Computed values

PW91 predicts that Cd<sub>3</sub>S<sub>2</sub>Se [P3m1, trigonal] has an average volume per atom of 27.3 Å3/atom. PET-OMAD-S+D3(BJ) (machine-learned potential) gives Bi2SbSe3 [P3m1] (-1% biaxial strain in the (0001) plane) an average volume per atom of 26.6 Å3/atom. PBEsol gives Y<sub>2</sub>NBr<sub>3</sub> [Ibam, orthorhombic] (at 1.5 gigapascals) an average volume per atom of 22.9 Å3/atom. Experimentally, WSe2 (P63/mmc) has a volume of 20.26 Å³/atom (diffraction). LDA predicts that WSe2 [Pa-3] has an average volume per atom of 19.0 Å3/atom. In the lab, SrTiO3 (Pm-3m) shows a volume of 11.91 Å³/atom (diffraction). SevenNet-0 (machine-learned potential) predicts that strontium titanate [P6<sub>3</sub>/mmc, hexagonal] has an average volume per atom of 12.7 Å3/atom. MACE-MPA-0 (machine-learned potential) gives VGeSi [P4mm, tetragonal] an average volume per atom of 13.7 Å3/atom. AM05 gives CoFe<sub>2</sub> intermetallic [Fmmm, orthorhombic] an average volume per atom of 11.0 Å3/atom. PBE gives Pt<sub>7</sub>TiSi<sub>5</sub>Ge<sub>3</sub> [Pm, monoclinic] an average volume per atom of 16.2 Å3/atom. LDA gives the lead tin selenide Pb<sub>4</sub>SnSe<sub>5</sub> [I4/mmm, tetragonal] an average volume per atom of 27.8 Å3/atom. rSCAN predicts that GeSi2 [P-3m1] (+1.2% uniaxial strain along [1-100]) has an average volume per atom of 21.1 Å3/atom. In the lab, BaMnSb2 (I4/mmm) shows a volume of 31.22 Å³/atom (diffraction). PBE predicts that BaMnSb2 [I4/mmm] (remark: not the ground state) has an average volume per atom of 30.8 Å3/atom. PET-OMat-S (machine-learned potential) predicts that CoAgCuAl intermetallic [I-4m2, tetragonal] ((001)-plane biaxial strain: +2%) has an average volume per atom of 13.7 Å3/atom. PBEsol predicts that ordered GeS<sub>0.5</sub>Te<sub>0.5</sub> [Cm, monoclinic] has an average volume per atom of 22.8 Å3/atom. rVV10 gives Ge<sub>2</sub>SbScTe<sub>5</sub> [P3m1, trigonal] ((0001)-plane biaxial strain: +1.2%) an average volume per atom of 30.6 Å3/atom. PBEsol predicts that Ga<sub>4</sub>InP<sub>2</sub>As<sub>3</sub> [R3m, rhombohedral] has an average volume per atom of 22.7 Å3/atom. PBE predicts that ScAuGa [P63mc] (+1.6% biaxial strain in the (0001) plane) has an average volume per atom of 18.9 Å3/atom.